DFT results

Q: What does PBEsol give for ZrNiSi [I4/mmm]?
A: The near-Fermi-level density of states (DOS, window half-width ≈ 0.2 eV) is 0.685 states/eV per atom, the isotropic shear modulus μ (Hill approximation) is 100.8 GPa, the Young's modulus (Voigt–Reuss–Hill average) is 252.6 GPa, the elastic constant C11 is 270.2 GPa, the elastic constant C12 is 114.2 GPa and the elastic constant C13 is 109.6 GPa.

Q: What does LDA give for BaMnGe [P4/nmm] (-1% biaxial strain in the (100) plane)?
A: The near-Fermi-level density of states (DOS, window half-width ≈ 0.2 eV) is 1.162 states/eV per atom, the spin polarisation of the electronic states near the Fermi level is -39.74 % and the largest atomic spin magnetic moment is 3.136 μ_B.
Experimentally, unstrained BaMnGe (P4/nmm) has an ordered moment of 3.7 μB (for Mn, by neutron diffraction).

Task: estimate the HSE06 result for Hf2Ta3N4 [P-3m1].
Answer: near-Fermi-level density of states (DOS, window half-width ≈ 0.2 eV) 0.261 states/eV per atom

Q: What does PBEsol give for ordered SnSi1.5Ge0.5C2 [R3m, no. 160] (at 6 GPa)?
A: The near-Fermi-level density of states (DOS, window half-width ≈ 0.2 eV) is 0.129 states/eV per atom.

Task: estimate the HSE06 result for InNY3 [Pm-3m, no. 221] (+2.25% biaxial strain in the (001) plane, other dimensions held).
Answer: near-Fermi-level density of states (DOS, window half-width ≈ 0.2 eV) 0.374 states/eV per atom, E_strained − E_unstrained 15.07 meV per atom and average in-plane stress (tensile positive) 4.573 GPa

Task: estimate the sX-LDA result for CuPdSc2 [Fm-3m, no. 225].
Answer: near-Fermi-level density of states (DOS, window half-width ≈ 0.2 eV) 0.646 states/eV per atom and average Fermi velocity 5.628 10⁵ m/s

Task: estimate the PBEsol result for YNi2Zn4 [I4/mmm].
Answer: near-Fermi-level density of states (DOS, window half-width ≈ 0.2 eV) 0.490 states/eV per atom, isotropic shear modulus μ (Hill approximation) 55.83 GPa, Young's modulus (Voigt–Reuss–Hill average) 145.3 GPa, elastic constant C11 190.7 GPa, elastic constant C12 118.9 GPa and elastic constant C13 55.05 GPa

Task: estimate the HSE06 result for N2SrTa [R-3m, no. 166].
Answer: near-Fermi-level density of states (DOS, window half-width ≈ 0.2 eV) 0.278 states/eV per atom and average Fermi velocity 6.811 10⁵ m/s